Computed values

[PET-OMAD-S (machine-learned potential)] Zn3MgS2Se2 in No. 5: enthalpy of mixing ΔH_mix from the I-42d end members Mg2SSe and Zn2SSe = 8.613 meV atom⁻¹
[HSE06+D3(BJ)] SnGeSe4 in C2/m: calculated smallest direct gap = 1.113 eV
[r2SCAN meta-GGA] GaAgY in No. 194: density of states within about 0.2 eV of the Fermi energy = 0.492 states/eV per atom, unscreened plasma energy averaged over polarisation directions = 5.003 eV, Drude plasma frequency for light polarized in the basal plane = 4.001 eV, Drude plasma energy ħω_p along the c axis = 6.564 eV, direction-averaged ρλ = 13.45 10⁻¹⁶ Ω m², in-plane ρλ product = 21.55 10⁻¹⁶ Ω m²
[optB86b-vdW] PtSn2S3Te3 in No. 156: volume = 25 Å³ per atom
[evGW0@r²SCAN] Ga3InN4 in No. 6: calculated smallest direct gap = 2.299 eV; vs measured: In0.25Ga0.75N (alloy, wurtzite, P63mc): band gap 2.71 eV (film, spectroscopic ellipsometry)
[r2SCAN meta-GGA] ZnIrNb2 in No. 123 (remark: doubtful): electrical resistivity at 300 K = 35 μΩ-cm
[PBEsol+SOC] Ni2As2O7 in C2/m, at 15 GPa: magnetic moment per atom = 0.4 μB/atom
[DFT (PBEsol)] Ga3AlCu2O8 in No. 166: density of states within about 0.4 eV of the Fermi energy = 0.481 states/eV per atom, DOS spin polarization near E_F = -69.02 %, modulus of rigidity (Hill average) = 50.52 GPa, polycrystalline Young's modulus (Hill) = 139.0 GPa, largest normal-mode wavenumber at the simulation cell's Brillouin-zone center = 668.2 cm⁻¹, largest atomic spin magnetic moment = 0.618 Bohr magnetons
[MS-B86bl] Al5P4As in No. 119, -2.4% [100] uniaxial strain: elastic strain energy = 5.167 meV atom⁻¹, axial stress under uniaxial loading (tensile positive) = -3.240 GPa
[rVV10] SnTiO3 in P21/m: transverse elastic wave velocity in the polycrystal = 2.353 km/s, θ_D from elastic constants = 316.2 K
[r2SCAN meta-GGA] GaZnPS in No. 160: static k value = 10
[PBEsol+D3(BJ)] Cu2CdO3 in No. 59: density of states within about 0.4 eV of the Fermi energy = 0.292 states/eV per atom
[r2SCAN meta-GGA] SnIrNb in No. 216: volume = 20 Å³ per atom
[r²SCAN+SOC] NbHf2C3 in No. 164: formation energy = -1.0 eV/atom
[r²SCAN+rVV10] Pt3TeS2Se3 in No. 8: volume = 21 Å³ per atom
[HSE06 hybrid DFT] PdRb2F3Cl in No. 38, under +6.75% shear between [001] and [010] (remark: without LO-TO splitting): highest optical phonon frequency at Γ = 510 cm⁻¹